First-principles data

| compound | space group | case | method | result | measured |
|---|---|---|---|---|---|
| Ca1 S3 Y2 | P-3m1, No. 164 | - | DFT-r2SCAN | ρ_calc 4.01 g cm⁻³; ΔE vs. competing phases -3 meV per atom; cohesion energy 5.53 eV atom⁻¹; D(E_F) 0.29 per eV per atom | - |
| Lu1 Pt1 Ru1 Sc1 | F-43m, No. 216 | - | DFT-r2SCAN | r2SCAN electron-phonon resistivity at 300 K in the lowest-resistivity direction 3.94 micro-ohm cm; resistivity anisotropy ρ_max/ρ_min (r2SCAN) 1; ρ_ph(77 K) from Ziman's formula with r2SCAN 0.66 micro-ohm cm; temperature coefficient of the phonon-limited resistivity at 300 K in r2SCAN 0.36 % per K; electron mean free time in the Drude model at 300 K 66.5 fs; r2SCAN plasma frequency 4.32 eV | - |
| Cl6 Hg2 Sn1 | I-4, No. 82 | - | r²SCAN+rVV10 | volume per atom 31.3 A^3/atom | - |
| Al2 Sc1 | I4_1/amd, No. 141 | - | DFT (LDA) | magnetic moment 0.00 μB per atom | - |
| B30 Ba6 Na23 | Pmmm, No. 47 | - | DFT-r2SCAN | ρ_calc 2.09 g cm⁻³; ΔE vs. competing phases 30 meV per atom; cohesion energy 4.04 eV atom⁻¹; D(E_F) 0.20 per eV per atom | - |
| In2 La1 Zn2 | I4/mmm, No. 139 | - | DFT-r2SCAN | magnetic moment 0.00 μB per atom | - |
| P1 Ru1 Sr1 | P4/nmm, No. 129 | - | r²SCAN+rVV10 | E_f -0.94 eV atom⁻¹ | - |
| W3Mn3C | P4/mmm | - | r²SCAN, from the Fermi surface | average plasma frequency 3.75 eV | - |
| double perovskite Sr2GaTaO6 | Fm-3m, No. 225 | - | r²SCAN, averaged at 300 K | ⟨m_h*⟩ 1.88 m_e | - |
| Cd1 Cl1 N1 O3 | Pna2_1, No. 33 | - | r²SCAN+rVV10 | calculated lowest direct bandgap 4.06 eV | - |
| cubic Cs2AgSbCl6 | - | - | DFT-HSE06 | calculated VBM–CBM gap 2.29 eV | - |
| ReMnB4 | P-6m2 | - | DFT-PBE | magnetic moment 0.00 μB per atom | - |
| B1 Be1 Nb1 | I4_1md, No. 109 | - | PBEsol, harmonic | minimum PBEsol ω_opt at Γ (< 0 if imaginary) 224 cm⁻¹; ω_max(Γ) (PBEsol, no NAC) 842 cm⁻¹; lowest phonon frequency at cell-doubling q-points (PBEsol, negative if imaginary) 149 cm⁻¹; largest imaginary phonon frequency from PBEsol (shown as negative, 0 if none) 0 cm⁻¹; maximum lattice vibrational frequency at the PBEsol level 860 cm⁻¹; average phonon wavenumber in GGA-PBEsol 491 cm⁻¹ | - |
| Be1 Se2 Zn1 | Cm, No. 8 | - | DFT-HSE06 | calculated lowest direct bandgap 3.41 eV; ρ_calc 4.82 g cm⁻³; ΔE vs. competing phases 24 meV per atom | - |
| Cs1 P1 S3 Se1 Sr1 | Pnma, No. 62 | - | r²SCAN+rVV10 | E_f -1.36 eV atom⁻¹ | - |
| SrMg2Ag3 | P6/mmm | - | DFT-r2SCAN | ρ_calc 5.59 g cm⁻³; D(E_F) 0.421 per eV per atom | - |
| H2 K5 | R-3m, No. 166 | - | r²SCAN+rVV10 | E_f -0.12 eV atom⁻¹ | - |
| Na2 Pd1 Sn2 | I4_1/amd, No. 141 | - | r²SCAN, for the best-conducting or the mean polarisation | lowest plasmon resonance energy (max-conductivity or avg. polarization) 11.77 eV | - |
| B1 O4 Re1 | I4_1/amd, No. 141 | - | DFT-HSE06 | calculated lowest direct bandgap 1.39 eV | - |
| MoO3·H2O | P2_1, No. 4 | - | r²SCAN+rVV10, at 0 K, by one route | spontaneous polarization 36.4 μC cm⁻² | - |
| KGeI3 | Pna21 | - | r²SCAN+rVV10 | ρ_calc 4.22 g cm⁻³; ΔE vs. competing phases 9 meV per atom; cohesion energy 2.73 eV atom⁻¹ | - |
| Ag3 B6 I1 O10 | R3m, No. 160 | gap: HSE06, wavelength: 532, thickness: 500 | r²SCAN with independent particles and HSE06's gap, at 532 nm | sub-direct-gap refractive index n(532 nm) 1.90; optical birefringence at λ = 532 nm (provided ħω is below the direct bandgap) 0.094 | - |
| D03 LaMg3 | - | - | DFT-r2SCAN | ρ_calc 3.33 g cm⁻³; ΔE vs. competing phases -24 meV per atom; cohesion energy 2.42 eV atom⁻¹; D(E_F) 0.47 per eV per atom | - |
| Li1 Na3 O6 Ti2 | C2/c, No. 15 | - | DD-r²SCANH | calculated VBM–CBM gap 6.03 eV | - |
| Al1 Cl1 O1 | Pmmn, No. 59 | - | r²SCAN+rVV10 | volume per atom 14.7 A^3/atom | volume 16.71 Å³/atom (diffraction) |
| Ba1 C1 N2 | C2/m, No. 12 | - | r²SCAN+rVV10 | volume per atom 20.0 A^3/atom | - |
| Pd2InAl | Fm-3m | - | DFT-PBEsol | volume per atom 15.7 A^3/atom | - |
| bütschliite K2Ca(CO3)2 | - | - | DFT-r2SCAN | magnetic moment 0.00 μB per atom | - |
| Bi2 Pb1 Po2 S2 | R-3m, No. 166 | - | r²SCAN+rVV10 | wavenumber of the softest optical phonon 25 cm⁻¹; frequency of the highest optical mode at the Γ point (LO–TO splitting included) 229 cm⁻¹ | - |
| Ba1 Na2 Zn1 | P4mm, No. 99 | - | isotropic Eliashberg theory in PBEsol | superconducting critical temperature T_c from the isotropic Eliashberg equations 0.0 K | - |
| F1 O3 P1 Sn1 | P1, No. 1 | - | PBEsol, harmonic | minimum PBEsol ω_opt at Γ (< 0 if imaginary) 35 cm⁻¹; ω_max(Γ) (PBEsol, no NAC) 1133 cm⁻¹; lowest phonon frequency at cell-doubling q-points (PBEsol, negative if imaginary) 14 cm⁻¹; maximum lattice vibrational frequency at the PBEsol level 1183 cm⁻¹ | - |
| Ag1 As1 Hg2 I2 | I-42d, No. 122 | - | r²SCAN+D4 | conduction-band density of states effective mass 0.10 m_e; smallest vertical gap to the next band up among states near the conduction band edge 2.68 eV; minimum directional electron effective mass 0.11 m_e; m*_e along the heaviest axis 0.11 m_e; energy separation to the next conduction band at the CBM 2.83 eV; density of states effective mass of holes m_dh 0.84 m_e | - |